DFT results

Compound; Space group; System; Functional; Remark; Result; expt.
ordered Sn₀.₅Ge₀.₅Se₂; P-3m1; [0001] axis strained by +2.4%, remaining dimensions unchanged; DFT (LDA); -; "electronic density of states near the Fermi level (within about 0.2 eV) 0.219 states/eV per atom; strain energy 1.118 meV atom⁻¹; uniaxial stress (tension positive) 0.619 GPa"; -
B6N5P; R3; -3.6% biaxial strain in the (0001) plane, other dimensions held; HSE06@PBE; -; calculated minimum vertical band gap 4.592 eV; -
BaHg₂Si₂Se₇; Pc; (001) plane strained biaxially by +3%; DFT-PBEsol; -; "strain energy 4.083 meV atom⁻¹; mean in-plane normal stress in the tension-positive convention 0.790 GPa"; -
HfSnSe₄; P-3m1; -; PBE+D3(BJ); -; incompressibility 35 GPa; -
Ta₃Ru₂; P4/mmm; 3 GPa; rSCAN; -; electronic density of states near the Fermi level (within about 0.2 eV) 0.931 states/eV per atom; -
CrNbSe₄; -; two-dimensional structure, strained -1.2% along both in-plane axes; DFT-PBEsol; -; "mean distance to the closest neighbouring atom 2.483 Å; separation of the outermost nuclei along the surface normal 3.297 Å; distance from chromium to the closest atom in its first coordination shell 2.469 Å; longest Cr bond length in the first coordination shell 2.472 Å"; -
NiSb2; Pnnm; -; vdW-DF-C09; -; calculated Eg 0.00 eV; -
HfTa₂C₃; I4/mmm; [100] axis strained by +1.6%, remaining dimensions unchanged; DFT-PBEsol; -; "mean distance to the closest neighbouring atom 2.230 Å; distance from hafnium to the closest atom in its first coordination shell 2.265 Å; longest Hf bond length in the first coordination shell 2.272 Å"; -
RuSi; P6₃/mmc; -; PET-OMat-S (machine-learned potential); -; average volume per atom 14.3 Å³/atom; -
vacancy-ordered double perovskite Cs₂SnCl₆; -; -; DFT (r2SCAN); -; average volume per atom 32.0 Å³/atom; volume = 30.78 Å³/atom (diffraction)
ordered Sn₀.₁₂₅Si₀.₈₇₅C; Pm; shear strain of +4.5% between the [010] and [100] directions; DFT (LDA); -; calculated Eg 1.31 eV; -
RbCoNb₂O₇; P2/c; -; PBE+U; -; largest local magnetic moment (spin contribution) 0.000 μ_B; -
SnGe₂C₃; Cm; -; DFT (LDA); doubtful; CBM effective mass 0.32 m₀; -
LaIn3Si2; P6/mmm; -; PET-OMAD-S (machine-learned potential); -; incompressibility 58 GPa; -
ordered In₀.₅Ga₀.₅N; Cm; -3% uniaxial strain parallel to [001]; DFT-PBEsol; -; average volume per atom 13.1 Å³/atom; -
1T-PtSe₂; -; -; PBE+D3(BJ); doubtful; mean carrier speed at the Fermi energy 4.291 10⁵ m/s; -
Ce₂Al₂GeSi; Imm2; +2% uniaxial strain parallel to [001]; DFT-PBE; -; average volume per atom 22.1 Å³/atom; -
WMoS4; Pm; +1% biaxial strain in the (001) plane, other dimensions held; GFN1-xTB (tight binding); -; "hole eff. mass (directional harmonic avg.) 0.748 m₀; strain energy 2.310 meV atom⁻¹; mean in-plane normal stress in the tension-positive convention 2.105 GPa"; -
PdNi₃Ge₄; Pm; 4.5 GPa; DFT-PBE; -; electronic density of states near the Fermi level (within about 0.2 eV) 0.326 states/eV per atom; -
SnSSe; R3m; -; DFT (r2SCAN); -; "electronic density of states near the Fermi level (within about 0.2 eV) 0.278 states/eV per atom; mean carrier speed at the Fermi energy 5.189 10⁵ m/s"; -
w-BN; P63mc; -; PET-OMat-S (machine-learned potential); doubtful: it includes the strain energy of another functional's geometry; enthalpy of formation -1.25 eV per atom; formation enthalpy = -262 kJ/mol (w-BN (wurtzitic), 298 K, derived from measured w-BN to h-BN transformation enthalpy, differential scanning calorimetry)
ZnSnN₂; P2₁/c; -; DFT (LDA); doubtful: the gap is so narrow that the bands may be inverted; CBM effective mass 0.04 m₀; -
ordered Ti₀.₅Zr₀.₅C; R-3m; -; DFT-PBE; -; "density 5.816 g/cm3; mean distance to the closest neighbouring atom 2.244 Å; unit-cell parameter a 3.212 Å; unit-cell edge length c 15.64 Å; average of the 6 shortest interatomic distances from the Ti site 2.220 Å"; -
Cs₂LiSbI₆; Fm-3m; (001) plane strained biaxially by -0.75%; DFT-PBEsol; -; "density 4.734 g/cm3; mean distance to the closest neighbouring atom 3.150 Å; distance from lithium to the closest atom in its first coordination shell 2.876 Å; longest Li bond length in the first coordination shell 2.939 Å; εzz (z normal to the (001) plane) 0.519 %"; -